formula  space group  method  volume [Å³/atom]  observed
NaAcS2  R-3m  HSE06  27.4  -
hexagonal Ba₃(BO₃)P  P6₃/mmc  PBE  22.7  volume 22.13 Å³/atom (diffraction)
orthorhombic Ca₂CdAs₂  Cmc2₁  PBE  25.9  volume 25.44 Å³/atom (296 K, diffraction)
orthorhombic FeBr₂  Pnnm  r²SCAN+U+rVV10  24.6  FeBr2 (P-3m1): volume 25.63 Å³/atom (293 K, diffraction)
monoclinic FePO₄  Pc  r²SCAN+U  16.2  FePO4 (P3121): volume 13.94 Å³/atom (diffraction)
Mg2GeSe4  I-4  HSEsol  25.5  -
CsHoTe2  R-3m  PBE  39.7  -
tetragonal NaHg₂InTe₄  I4̄2m  r²SCAN+rVV10  36.1  -
Rb2Sn2O5  C2/m  r²SCAN+rVV10  18.4  -
hexagonal Zr₅Pb₃Te  P6₃/mcm  r2SCAN  23.3  -
orthorhombic Ba₂BiInS₅  Cmc2₁  r²SCAN+rVV10  27.2  volume 27.36 Å³/atom (293 K, diffraction)
orthorhombic Ta₂WCP  Cmcm  r2SCAN  13.5  -